With r²SCAN, we obtain for MnFeIr6Al4 in C2/m a theoretical density of 14.01 g/cm3, a mean nearest-neighbour distance of 2.585 Å, a lattice parameter a of 12.76 Å, a b of 4.244 Å, a c-axis lattice parameter of 7.351 Å and an interaxial angle β in the conventional cell of 125.2 deg.

Calculations on CaIn2O4 in Cmcm (+0.5% isotropic strain within the (100) plane) with r²SCAN yield a theoretical Eg (direct) of 2.385 eV. As measured, unstrained CaIn2O4 (orthorhombic, Pnma) has a band gap of 3.88 eV (powder, diffuse reflectance).

With MACE-MPA-0+D3(BJ) (machine-learned potential), we obtain for Al8P5Sb3 in Pm (+2.25% isotropic strain within the (010) plane) a frequency of the lowest Γ-point optical mode (negative values denote imaginary frequencies) of 48.56 1/cm.

With PET-MAD-S 1.6 (machine-learned potential), we obtain for Rb3WS4 in I-43m a volume per atom of 33 Å3/atom.

Calculations on Rb4H4TeS3 in Cm with LDA (remark: doubtful: it includes the strain energy of another functional's geometry) yield a heat of formation of -0.7 eV per atom.

With GGA-PBEsol, we obtain for MgSb2 in Immm a frequency of the lowest Γ-point optical mode (negative values denote imaginary frequencies) of 18.31 1/cm.

With PET-OMat-S (machine-learned potential), we obtain for WMoN2 in Amm2 a heat of formation of -0.3 eV per atom.

Calculations on IrGa2 in Immm with MACE-MPA-0 (machine-learned potential) yield an arithmetic mean of the Voigt and Reuss shear moduli of 22.20 GPa, an E_VRH of 62.65 GPa, a largest normal-mode wavenumber at the simulation cell's Brillouin-zone center of 190.9 1/cm, a Voigt-Reuss-Hill Poisson ratio ν_VRH of 0.411, a vL (polycrystal) of 3.733 km/s and an aggregate shear-wave velocity VS of 1.452 km/s.

Calculations on Pd5Sn in C2/m with PET-OMat-S (machine-learned potential) yield a frequency of the lowest Γ-point optical mode (negative values denote imaginary frequencies) of 73.35 1/cm.

With GGA-PBEsol, we obtain for WSi2C3 in Imm2 (under uniaxial strain of +0.75% in the [001] direction) a frequency of the lowest Γ-point optical mode (negative values denote imaginary frequencies) of 168.8 1/cm.

Calculations on Sr3GaO in Pm-3m with r²SCAN yield a density of states within about 0.2 eV of the Fermi energy of 0.910 states/eV per atom.

Calculations on AgMn2InTe4 in I-42m (+1.5% isotropic strain within the (001) plane) with DD-RSH-CAM yield a magnetic moment per atom of 0.0 Bohr magnetons per atom.

With HSE, we obtain for La3Lu3Bi2O6 in Cm a heat of formation of -2.9 eV per atom.

Calculations on Mg4Al in Immm with EAM (force field) yield a frequency of the lowest Γ-point optical mode (negative values denote imaginary frequencies) of 83.00 1/cm.

Calculations on IrAg7 in Fm-3m (-1.5% biaxial strain in the (001) plane) with CHGNet 0.3.0 (machine-learned potential) yield a frequency of the lowest Γ-point optical mode (negative values denote imaginary frequencies) of 45.85 1/cm.

Calculations on AgAuS in P2_1/m (-1% isotropic strain within the (100) plane) with r2SCAN+D3(BJ) yield a theoretical band gap of 0.5 eV.

Calculations on KAlSeTe in I2_12_12_1 with PBEsol+D3 yield a CBM effective mass of 0.23 m_e.

Calculations on Cs2Ba2BiSb in P-4m2 with PBE0 yield a C33 of 29.80 GPa, a C44 of 4.32 GPa, a Voigt-Reuss-Hill Poisson ratio ν_VRH of 0.341, a vL (polycrystal) of 2.353 km/s, an aggregate shear-wave velocity VS of 1.156 km/s and a θD from elastic constants of 102.4 K.

With HSE, we obtain for HgZn2CdSSe3 in Cm a volume per atom of 25 Å3/atom.

Calculations on L12 Pt3In in Pm-3m (-0.8% biaxial strain in the (111) plane) with GGA-PBEsol yield a volume per atom of 16 Å3/atom. Experiment gives unstrained Pt3In (Pm-3m) a volume of 15.86 Å³/atom (diffraction).

With MEAM (force field), we obtain for alpha-Ti (under uniaxial strain of -1% in the [11-20] direction) a volume per atom of 18 Å3/atom. Experiment gives unstrained Ti (P63/mmc) a volume of 17.66 Å³/atom (diffraction).

With r²SCAN, we obtain for SrPb2F6 in Immm a total (electronic + ionic) dielectric constant of 20.

With HSEsol+SOC, we obtain for InSbGeTe4 in R3m (+1% isotropic strain within the (0001) plane) a theoretical Eg (direct) of 0.511 eV.

With r2SCANh, we obtain for Li3BrI2 in I4/mmm a theoretical band gap of 5.7 eV.

Calculations on BiPSe2I2 in Pm with PET-OMat-S+D3(BJ) (machine-learned potential) yield a heat of formation of -0.4 eV per atom.

With HSE, we obtain for MgHfN2 in I4_1/amd (under uniaxial strain of +3.6% in the [100] direction) a theoretical Eg (direct) of 1.725 eV.

With GGA-PBEsol, we obtain for Lu2PtAg in P4/mmm a theoretical band gap of 0.0 eV.

Calculations on MnInSi in Pmmm with HSE yield a magnetic moment per atom of 0.0 Bohr magnetons per atom.

Calculations on Ge8S3Se4Te in R3m with HSE yield a theoretical Eg (direct) of 0.942 eV.

With HISS, we obtain for In5N2As2Sb in R3m a theoretical band gap of 0.0 eV.

Calculations on Ti3Ir2NiZn3 in P-62m with r²SCAN (remark: doubtful: the average over energy may be far from the value at the Fermi level itself, and can even change the other way) yield a density of states within about 0.2 eV of the Fermi energy of 0.715 states/eV per atom.

With HSE, we obtain for hexagonal BaBr2 in P-62m (under uniaxial strain of +3% in the [1-100] direction) a theoretical Eg (direct) of 4.916 eV.